| formula | symmetry | method | result | measured |
|---|---|---|---|---|
| Sc5Sn3 | P63/mcm | rVV10 | cell parameter a 8.471 Å; c 6.098 Å | a = 8.35, c = 6.055 Å (diffraction) |
| C15 Fe2Y | - | revPBE | cell parameter a 7.352 Å | a = 7.357 Å (C15 cubic Laves phase, 300 K, powder XRD) |
| Yb-211 (CuYb2BaO5) | - | r²SCANh | cell parameter a 12.009 Å; unit cell dimension b 5.592 Å; c 7.055 Å | a = 12.065, b = 5.615, c = 7.057 Å (diffraction, on the paper's own axes) |
| orthorhombic EuBiW2O9 (europium bismuth tungsten oxide) | Pnma | DFT-LDA | cell parameter a 32.111 Å; unit cell dimension b 5.603 Å; c 3.899 Å | a = 32.295, b = 5.652, c = 3.985 Å (293 K, diffraction, on the paper's own axes) |
| copper aluminate spinel | - | vdW-DF-cx | cell parameter a 8.103 Å | a = 8.076 Å (powder XRD) |
| tetragonal La5Si3 (lanthanum silicide) | I4/mcm | B3LYP | cell parameter a 8.118 Å; c 14.291 Å | a = 7.95 Å |
| haydeeite (Cu3MgO6H6Cl2) | - | rVV10 | cell parameter a 6.313 Å; c 5.757 Å | a = 6.273, c = 5.747 Å (293 K, diffraction) |
| CaCl2-type CaBr2 | Pnnm | revPBE+D3 | cell parameter a 6.447 Å; unit cell dimension b 6.888 Å; c 4.295 Å | a = 6.584, b = 6.871, c = 4.342 Å (diffraction, on the paper's own axes) |
| cubic chromium (Cr) | Im-3m | OFR2 | cell parameter a 2.863 Å | a = 2.885 Å (293 K, X-ray diffraction) |
| monoclinic copper diphosphide (CuP2) | P2_1/c | PBE+D3 | cell parameter a 5.744 Å; unit cell dimension b 4.752 Å; c 7.420 Å; β 113.01 degrees | a = 5.8, b = 4.806, c = 7.526 Å (X-ray diffraction, on the paper's own axes) |
| γ-bismuth tungstate | - | DFT (r2SCAN) | cell parameter a 5.480 Å; unit cell dimension b 16.569 Å; c 5.500 Å | a = 5.441, b = 16.44, c = 5.47 Å (298 K, powder XRD, on the paper's own axes) |
| BaSm2CuO5 | Pnma | hybrid DFT (HSE06) | cell parameter a 12.360 Å; unit cell dimension b 5.746 Å; c 7.306 Å | a = 12.405, b = 5.744, c = 7.283 Å (diffraction, on the paper's own axes) |